Computed values

HSE06 hybrid DFT run on tungsten sulfoselenide [P-6m2], neutral antisite selenium on the tungsten sublattice (next to 6 Se), 24-atom cell finished: computed largest energy gap near the Fermi level = 0.384 eV, computed E_LUMO − E_HOMO = 0.000 eV; vs experimental value: WSeS (P3m1): optical gap = 1.84 eV (film, 1 layer, photoluminescence band centre)
SCAN run on C3 Ge1 Si3 Sn1 [P3m1], gallium at the germanium position, 1 in 4 finished: D(E) averaged from about 0.4 eV below to about 0.4 eV above E_F = 0.125 states/eV per atom